r2SCAN + SOC run on Tl2SrP2O6 (C2/m) finished: spin splitting ΔEVB = 0.00 meV, spin-splitting coefficient αVB = 0.00 eV Å, conduction band spin-splitting energy = 0.00 meV, SOC-induced spin-splitting parameter α (conduction band) = 0.00 eV Å
r2SCAN meta-GGA run on Ge₂MgRu₂Sr (#99) finished: ratio of absorption cross-section to particle volume for a small sphere suspended in water at wavelengths of 400 to 700 nm = 17 μm²/μm³, ratio of absorption cross-section to particle volume for a small sphere suspended in water at wavelengths of 700 to 1350 nm = 5.8 μm²/μm³
HSE06 hybrid DFT run on Ba4As2BrCl (P2/m) finished: theoretical band gap Eg = 1.71 eV
r2SCAN+rVV10 run on CO₂ (#136) finished: cell volume per atom = 13.5 Å³ per atom [experiment: CO2 (Pa-3): volume = 14.82 Å³/atom (150 K, diffraction)]
r2SCAN+rVV10 shifted to the HSE06 gap run on Cl₆CuKSb (#1) finished: theoretical absorption onset relative to the band gap = 0.02 eV, E_onset (direct absorption, α = 10/μm) = 4.99 eV, absorption coefficient at 589 nm from direct transitions = 0.00 per μm, theoretical maximum power conversion efficiency of a 0.5 μm thick solar cell from direct absorption = 11.6 %
r2SCAN+U run on Cl₆Tl₂U (#14) finished: heat of formation = -1.73 eV/atom
r2SCAN+rVV10 run on Br₅La₄Ni (#71) finished: shortest La–Ni distance = 2.70 angstrom, shortest La–Br distance = 3.05 angstrom
r2SCAN meta-GGA run on Li2Ca7TlN2 (Cmmm) finished: ratio of absorption cross-section to particle volume for a small sphere suspended in water at wavelengths of 400 to 700 nm = 27 μm²/μm³, ratio of absorption cross-section to particle volume for a small sphere suspended in water at wavelengths of 700 to 1350 nm = 22 μm²/μm³
r2SCAN meta-GGA run on ilmenite-type CdO₃Sn finished: conduction-band effective mass = 0.21 m_0
r2SCAN meta-GGA run on LaNi (#63) finished: ε′(633 nm) = -2.3, optical dielectric constant (imaginary part, 633 nm) = 24
HSE06 hybrid DFT run on Ag₇CrF₁₂ (#148) finished: theoretical band gap Eg = 0.00 eV
r2SCAN+U run on CoFeCm₂O₆ (#14) finished: net magnetic moment = 9 μB per formula unit, volume magnetization μ0M = 0.93 T
r2SCAN meta-GGA run on AgCoY (#63) finished: ρλ figure of merit along the worst transport axis = 25.2 ×10⁻¹⁶ Ω m²
r2SCAN+rVV10 run on BaIn2Te4 (Cccm) finished: energy separation ΔE to the next valence band = 0.00 eV
r2SCAN meta-GGA run on half-Heusler MgNiSb (#216) finished: n(Ni 3d) per atom summed over filled states = 9.1, normalized first moment of the occupied Ni 3d projected density of states about EF = -1.71 eV, n(Sb 5s) per atom summed over filled states = 1.7, normalized first moment of the occupied Sb 5s projected density of states about EF = -9.81 eV, n(Sb 5p) per atom summed over filled states = 4.2, normalized first moment of the occupied Sb 5p projected density of states about EF = -3.37 eV
r2SCAN meta-GGA run on Y4As2PS (P2/m) finished: unscreened free-electron (Drude) plasma energy = 3.96 eV, lowest plasmon energy ħω_pl = 1.22 eV, spectral width of the transmission window above the plasmon = 0.30 eV, percentage of solar radiation absorbed by an opaque slab = 62 %, visible light transmittance of a 10 nm film = 52 %, bandwidth of hyperbolic dispersion = 0.00 eV
r2SCAN meta-GGA run on CoCu₂GeSe₄ (#82) finished: ΔE_hull = 2 meV atom⁻¹, cohesive energy Ec = 3.64 eV/atom, D_calc = 5.60 g/cc [experiment: CoCu2GeSe4 (orthorhombic): density = 5.58 g/cm³ (X-ray density)]
r2SCAN+U run on Br₈K₂PbU (#10) finished: electron effective mass me* along the a direction = 36 m_0
r2SCAN meta-GGA run on Cu₁₄InMn (#38) finished: NN Cu–Cu separation = 2.48 angstrom, shortest Cu–In distance = 2.57 angstrom, shortest Mn–Cu distance = 2.58 angstrom
r2SCAN meta-GGA run on Lu4PdGa12 (Im-3m) finished: n(Ga 4s) per atom summed over filled states = 1.0, normalized first moment of the occupied Ga 4s projected density of states about EF = -6.62 eV, n(Ga 4p) per atom summed over filled states = 2.0, normalized first moment of the occupied Ga 4p projected density of states about EF = -3.78 eV
r2SCAN meta-GGA run on BiO₆TeY (#163) finished: modulus of rigidity (G) = 59.8 GPa, elastic modulus (E) = 155 GPa, ν = 0.30, D_calc = 6.74 g/cc, B = 119 GPa, universal anisotropy index (5G_V/GR + KV/KR − 6) = 0.67
r2SCAN meta-GGA run on Sn₂Zr (#180) finished: elastic modulus c11 = 192 GPa, elastic modulus c12 = 42.5 GPa, elastic modulus c13 = 41.7 GPa, elastic modulus c33 = 247 GPa, elastic modulus c44 = 48.3 GPa
r2SCAN meta-GGA run on Ag₃Zn₅ (#65) finished: ε′(633 nm) = -10, optical dielectric constant (imaginary part, 633 nm) = 19
r2SCAN meta-GGA run on A15 SbV₃ (#223) finished: cell volume per atom = 14.8 Å³ per atom [experiment: volume = 15.07 Å³/atom (diffraction)]